Computed values

DFT-PBE predicts that orthorhombic Fe5MnAs3 (No. 38) has an average volume per atom of 12.7 Å³ per atom.

r²SCAN+U gives triclinic Li8V9O40As7 (No. 1) an average volume per atom of 11.3 Å³ per atom.

DFT (r2SCAN) gives Re3Be2Si4 (Fddd) an average volume per atom of 12.1 Å³ per atom.

DFT-PBE gives chalcopyrite InCuSe2 an average volume per atom of 25.4 Å³ per atom. Experiment gives it a volume of 24.29 Å³/atom (diffraction).